When CaLaAu₄ in No. 44 is calculated with LDA (VWN), the mean density of states in a window of roughly ±0.2 eV centred on E_F is 0.563 states/eV per atom.

When RuPtAgAl in No. 216 is calculated with WC, the mean density of states in a window of roughly ±0.2 eV centred on E_F is 0.958 states/eV per atom and the Fermi-surface average of v_F is 3.223 10⁵ m/s.

We ran GFN1-xTB (tight binding) on 2H-aluminum phosphide (+2% biaxial strain in the (0001) plane) and found that its cell volume per atom is 22.2 A^3/atom.

When AuBiF4 in I41/amd is calculated with r2SCAN+D4 (remark: without LO-TO splitting), the highest phonon wavenumber at q = 0 (without LO–TO splitting) is 410 cm⁻¹.

When Ti₂PdAl₈ in No. 123 is calculated with SCAN (remark: doubtful: it includes the strain energy of another functional's geometry), the heat of formation is -0.48 eV atom⁻¹.

When MoNi₃ in No. 194 is calculated with BLYP (remark: doubtful: it includes the strain energy of another functional's geometry), the total-energy difference E − E_I4/mmm is 30.26 meV/atom.

When TaW₂VP₄ in No. 5 is calculated with DFT-PBEsol, the mean density of states in a window of roughly ±0.2 eV centred on E_F is 0.465 states/eV per atom, the Voigt–Reuss–Hill shear modulus is 143.3 GPa, the VRH Young's modulus is 355.8 GPa, the Poisson's ratio (Hill) is 0.241, the isotropic aggregate V_P is 6.312 km s⁻¹ and the v_t (polycrystal) is 3.686 km s⁻¹.

We ran SevenNet-0 (machine-learned potential) on Cd₃Zn₃S₅Te in No. 156 (remark: without LO-TO splitting) and found that its highest phonon wavenumber at q = 0 (without LO–TO splitting) is 296 cm⁻¹.

When ordered AlP₀.₂₅As₀.₇₅ in No. 160 (+1% biaxial strain in the (0001) plane) is calculated with DFT-PBEsol, the lowest zone-center optical phonon frequency (negative if imaginary) is 59.38 cm⁻¹, the lattice thermal conductivity at room temperature, averaged over x, y and z is 43.99 W/m·K, the lattice thermal conductivity κ_⊥ (normal to c) at room temperature is 48.76 W/m·K and the average lattice thermal conductivity of the isotopically pure crystal at room temperature is 43.99 W/m·K.

When RuIrGa₂ in No. 123 is calculated with r2SCAN+rVV10, the mean density of states in a window of roughly ±0.4 eV centred on E_F is 0.403 states/eV per atom.

When Mn₂CoGe in No. 216 (+1.5% uniaxial strain along [001]) is calculated with PBEsol+SOC (remark: doubtful), the mean density of states in a window of roughly ±0.2 eV centred on E_F is 1.091 states/eV per atom, the maximum atom-resolved spin moment is 3.132 μB and the maximum absolute local orbital moment is 0.054 μB.

When ordered Co₂Ga₀.₅Al₀.₅Sn in No. 47 is calculated with DFT-r2SCAN, the calculated bandgap energy is 0.00 eV.

When VZr₂Se₆ in No. 162 is calculated with rVV10, the bulk modulus K is 38 GPa.

We ran MS-B86bl on gallium phosphide in No. 194 and found that its cell volume per atom is 16.8 A^3/atom. Experimentally, GaP (F-43m) has a volume of 20.24 Å³/atom (diffraction).

We ran rev-vdW-DF2 on kesterite copper zinc germanium sulfide in No. 82 and found that its heat of formation is -0.60 eV atom⁻¹.

When InGa₄AlN₆ in No. 156 is calculated with DFT-PBEsol, the v_t (polycrystal) is 3.993 km s⁻¹ and the Debye temperature from elastic constants is 580.5 K.

When LiCdInSe₃ in No. 8 (+2.4% biaxial strain in the (001) plane) is calculated with M05-2X, the calculated bandgap energy is 4.19 eV.

We ran DFT (LDA) on CsCl₃ in No. 166 and found that its cell volume per atom is 28.1 A^3/atom.

When TiIrCdAl in No. 216 is calculated with DFT-PBEsol, the heat of formation is -0.44 eV atom⁻¹.

When lead(IV) sulfide in No. 227 is calculated with DFT-HSE06, the calculated bandgap energy is 1.15 eV.

When ordered Mg₁.₅Zn₀.₅GeO₄ in No. 166 is calculated with DFT-PBEsol, the electron effective mass is 0.29 m0.

We ran vdW-DF2 on TaPtZn₂ in No. 99 and found that its cell volume per atom is 17.0 A^3/atom.

We ran AM05+U on ordered Cd₀.₄Hg₀.₄Zn₀.₂S in No. 44 and found that its harmonic average of the effective mass of holes over crystal directions is 0.195 m0.

We ran vdW-DF-C09 on SrN2 in I4/mmm and found that its cell volume per atom is 14.7 A^3/atom.

When SrMoS₄ in No. 88 is calculated with DD-r2SCANH, the calculated bandgap energy is 1.87 eV.

When CaLaIr in No. 107 is calculated with HISS+SOC, the calculated bandgap energy is 0.00 eV.

We ran HISS on AgIn in P21/m and found that its mean density of states in a window of roughly ±0.2 eV centred on E_F is 0.258 states/eV per atom and its Fermi-surface average of v_F is 11.66 10⁵ m/s.

We ran MACE-MPA-0 (machine-learned potential) on Nb₅Mo₃ in No. 123 and found that its lowest zone-center optical phonon frequency (negative if imaginary) is 47.86 cm⁻¹.

We ran DFT-r2SCAN on Hf₄AuC₂P in No. 187 and found that its mean density of states in a window of roughly ±0.2 eV centred on E_F is 0.386 states/eV per atom.

We ran DFT-r2SCAN on LiGaSnS₄ in No. 82 and found that its electron effective mass is 0.42 m0.

We ran WC on Ta₄Nb₃ in No. 139 and found that its mean density of states in a window of roughly ±0.2 eV centred on E_F is 1.389 states/eV per atom.

When ordered Ta₀.₅Nb₀.₅W₀.₅Mo₀.₅ in No. 139 (-0.5% biaxial strain in the (001) plane) is calculated with DFT-HSE06, the mean density of states in a window of roughly ±0.2 eV centred on E_F is 0.579 states/eV per atom, the strain energy is 0.834 meV/atom and the average in-plane stress (tensile positive) is -2.012 GPa.